Calculations on ordered Sn0.5Si0.5N (space group No. 46) (pressure: 10 GPa) with GW (G₀W₀@r2SCAN) yield a calculated band gap of 0.7 eV. Calculations on Ga2NbHf2 (space group No. 127) (lattice parameters set to Ta2NbGa2 values) with DFT (r2SCAN) yield a mean distance to the nearest neighbour of 2.549 Å and a mean distance from the Hf site to its 6 nearest neighbours of 2.694 Å. With r2SCAN+rVV10, we obtain for PtSnTe4 (space group No. 12) a density of states within about 0.2 eV of the Fermi level of 0.134 states/eV per atom. Calculations on Mn2VGe (space group No. 123) (+1.2% equibiaxial strain in (100)) with DFT (PBEsol) yield a lattice constant c of 2.981 Å, a density of 8.258 g/cm³, a mean distance to the nearest neighbour of 2.464 Å, a shortest distance from Ge to its first shell of neighbours of 2.464 Å, a longest distance from Ge to its first shell of neighbours of 2.499 Å and a strain normal to the (100) plane of -0.998 %. Calculations on RuAsSe (space group No. 4) (+3% biaxial strain parallel to (001), zero out-of-plane strain) with hybrid DFT (HSE06) yield a mean distance to the nearest neighbour of 2.456 Å, a shortest distance from Se to its first shell of neighbours of 2.426 Å and a longest distance from Se to its first shell of neighbours of 2.640 Å. With r2SCAN+rVV10, we obtain for Mn2NbS6 (space group No. 12) a lowest optical phonon at the zone centre (negative if imaginary) of 59.39 cm⁻¹. Calculations on KCsGe2P2 (space group No. 156) with LAK yield a calculated band gap of 0.8 eV. With rev-vdW-DF2, we obtain for Tl2TeS4 (space group No. 12) a lowest optical phonon at the zone centre (negative if imaginary) of -75.94 cm⁻¹. With r2SCAN+D3(BJ), we obtain for SeO3 (space group No. 40) a volume of 14 Å³/atom. In the lab, SeO3 (P-421c) shows a volume of 15.32 Å³/atom (diffraction). Calculations on Ti3Ni2Pt3Co (space group No. 44) with PBEsol+DMFT yield a largest lasting moment of a d shell in the paramagnet of 0.244 μB, a largest instantaneous moment of a d shell of 1.642 μB and a mass enhancement of the quasiparticles of 1.275. Calculations on MgB2Te4 (space group No. 87) with SevenNet-l3i5 (machine-learned potential) yield a bulk modulus of 26 GPa. Calculations on Au3Zr5 (space group No. 123) with hybrid DFT (HSE06) yield a density of states within about 0.2 eV of the Fermi level of 0.575 states/eV per atom. With DFT (r2SCAN), we obtain for SnCdPb6S8 (space group No. 10) a lattice constant a of 7.237 Å, a lattice constant b of 4.167 Å, a lattice constant c of 13.80 Å, a density of 7.017 g/cm³, a mean distance to the nearest neighbour of 2.875 Å and a β of the conventional cell of 100.2 °. With DFT (PBEsol), we obtain for Pb5S6 (space group No. 12) a volume of 26 Å³/atom. With Stillinger-Weber (force field), we obtain for Cd3Zn5Se4Te4 (space group R3m) a shear modulus (Hill average) of 25.06 GPa, a Young's modulus (Hill average) of 65.68 GPa, an elastic constant C11 of 94.23 GPa, an elastic constant C12 of 42.31 GPa, an elastic constant C13 of 37.75 GPa and an elastic constant C33 of 96.21 GPa. Calculations on Ag2TcF6 (space group P-3m1) with DFT-LDA (remark: doubtful: the average over energy may be far from the value at the Fermi level itself, and can even change the other way) yield a density of states within about 0.2 eV of the Fermi level of 1.592 states/eV per atom. Calculations on Cr4Zn2CO (space group P-3m1) with hybrid DFT (HSE06) (remark: not the ground state; doubtful) yield a volume of 11 Å³/atom. Calculations on Pb6SSe4Te (space group No. 156) with DFT (r2SCAN) yield a volume of 30 Å³/atom. Calculations on AgAuZnSiTe4 (space group I-4) with MS2 (remark: doubtful: it includes the strain energy of another functional's geometry) yield a formation energy of -0.1 eV/atom. With DFT (r2SCAN), we obtain for USbSe (space group P4/nmm) a formation energy of -1.2 eV/atom. With PET-OMat-S (machine-learned potential), we obtain for SnAl2Co2 (space group No. 164) a bulk modulus of 130 GPa. With SevenNet-0 (machine-learned potential), we obtain for NaRb2P (space group No. 194) a shear modulus (Hill average) of 6.44 GPa, a Young's modulus (Hill average) of 16.82 GPa, an elastic constant C11 of 24.01 GPa, an elastic constant C12 of 12.99 GPa, an elastic constant C13 of 10.84 GPa and an elastic constant C33 of 16.24 GPa. With MACE-MPA-0 (machine-learned potential), we obtain for GaCoSc2Ge (space group No. 12) (uniaxially strained by -4.5% along [100]) an energy relative to the unstrained cell of 13.71 meV/atom and a uniaxial stress, positive in tension of -5.893 GPa. With r2SCAN+rVV10, we obtain for MoTiS2Te2 (space group No. 187) (+1.5% equibiaxial strain in (0001)) a net magnetic moment of 0.0 μB/atom.